Computed values

cubic SrHfO₃, at a pressure of 10 GPa; TPSSh; volume 13.2 Å³ per atom
MnZn₃Te₄ (space group P-42m, #111), +0.8% isotropic strain within the (110) plane; PBEsol+DMFT; largest lasting moment of a d shell in the paramagnet 4.820 μB; largest instantaneous moment of a d shell 4.839 μB
AlPOS₃ (space group P1, #1); B3PW91; volume 21.6 Å³ per atom
Pb₂CdSnS₄ (space group Pmm2, #25); HISS; calculated smallest direct gap 0.288 eV
YAlP2 (space group P3m1); MACE-MPA-0 (machine-learned potential); volume 25.4 Å³ per atom
YCrO₃ (space group R-3c, #167); hybrid DFT (HSE06) (remark: not the ground state); volume 10.9 Å³ per atom
HfSe₂ (space group Pbca, #61); hybrid DFT (HSE06); calculated band gap 1.57 eV [experiment: HfSe2 (CdI2-type layered hexagonal, P-3m1): band gap 1.22 eV (single crystal, 300 K, optical absorption)]
Be3Zn3Se5Te (space group P3m1); DFT-PBEsol; volume 20.5 Å³ per atom
In₂Al₃GaAs₄P₂ (space group Cm, #8); N12; volume 23.2 Å³ per atom
GeO2 (space group Pna21); DFT-PBEsol; elastic Debye temperature 299.4 K [experiment: GeO2 (tetragonal, P42/mnm): Debye temperature 870 K]
KLiO (space group Cmce, #64); MACE-MPA-0 (machine-learned potential) (remark: without LO-TO splitting); highest zone-center phonon frequency 643 cm⁻¹
Zr₂TaSe₄Te₂ (space group P3m1, #156); HSE06+D3(BJ); density of states within about 0.2 eV of the Fermi level 0.313 states/eV per atom
CuGaS2 (space group R-3m); SCAN (remark: doubtful: it includes the strain energy of another functional's geometry); formation energy -0.46 eV per atom
SrLa₂HfO₆ (space group R3, #146); hybrid DFT (HSE06); calculated smallest direct gap 6.021 eV
Sc₂FeRu (space group P4/mmm, #123); DFT (r2SCAN) (remark: doubtful); volume 16.5 Å³ per atom
AgYZn4 (space group P6/mmm); MACE-MPA-0 (machine-learned potential); bulk modulus 66 GPa